In the lab, BaMgF4 (Cmc21) shows an optical gap of 9.5 eV (absorption onset from transmission and excitation spectra). We ran r2SCAN0 on BaMgF₄ (barium magnesium tetrafluoride) (Cmc2₁) and found that its theoretical least direct gap is 10.67 eV. When orthorhombic lanthanum indium oxide (geometry: r2SCAN) is calculated with G0W0 from r2SCAN, the theoretical least direct gap is 4.69 eV. In the lab, GaSb (F-43m) shows a band gap of 0.68 eV (zinc-blende, direct). We ran HSE06 with spin-orbit coupling on GaSb (gallium(III) antimonide) (after r2SCAN+rVV10 structural relaxation) and found that its theoretical least direct gap is 0.63 eV. When KTP-type RTA is calculated with r2SCAN0, the theoretical least direct gap is 6.07 eV. We ran G0W0 from PBE on KAg₂SbS₃ (P1̄) (geometry: r2SCAN) and found that its theoretical least direct gap is 2.66 eV. In the lab, KH3Se2O6 (Pbcn) shows an optical gap of 4.88 eV (single crystal, 293 K, optical absorption edge). When KH₃Se₂O₆ (potassium trihydrogen selenite) (Pbcn) is calculated with r2SCANh, the theoretical least direct gap is 6.09 eV. In experiments on KSb5S8 (Pc), the optical gap is 1.82 eV (crystalline). We ran HISS on KSb5S8 (Pc) (on the r2SCAN+rVV10 structure) and found that its theoretical least direct gap is 2.49 eV. When Sc2O3 (Ia-3) is measured, the band gap is 6.0 eV (approximate). We ran TASK on cubic scandium sesquioxide (Ia3̄) (geometry: r2SCAN) and found that its theoretical least direct gap is 5.14 eV.